With PBEsol+D3(BJ), we obtain for monoclinic Bi2SbAsSe3Te3 (No. 6) a calculated band gap E_g of 0.00 eV.

Experimentally, bulk CdTe (F-43m) has a band gap of 1.5 eV (bulk). Calculations on the (10-10) surface of cinnabar CdTe (P3121) (9.1 Å film) with HSE06@PBE yield a calculated band gap E_g of 1.28 eV.

In the lab, TeO2 (P43212) shows a band gap of 3.69 eV (powder, 295 K, diffuse reflectance). With HSE06@PBE, we obtain for TeO2 (P43212) a calculated band gap E_g of 3.99 eV.

With DFT (PBE), we obtain for tetragonal B2TaNbO8 (No. 119) a calculated band gap E_g of 2.90 eV.

When bulk ZrSSe (alloy, P-3m1) is measured, the band gap is 1.32 eV (optical absorption). Calculations on a sheet of ZrSSe (P3m1) (2 layers) with HSE06@PBE yield a calculated band gap E_g of 1.39 eV.

With HSE06 hybrid DFT, we obtain for orthorhombic Na2Mg2SbAs (No. 51) a calculated band gap E_g of 1.71 eV.

With DFT (PBE), we obtain for the (010) facet of orthorhombic IrCo2Al (No. 71) (6.1 Å thin film) a calculated band gap E_g of 0.00 eV.

As measured, CsI3 (Pnma) has a band gap of 1.79 eV (single crystal). Calculations on orthorhombic cesium triiodide (No. 62) with HSE06 hybrid DFT yield a calculated band gap E_g of 2.63 eV.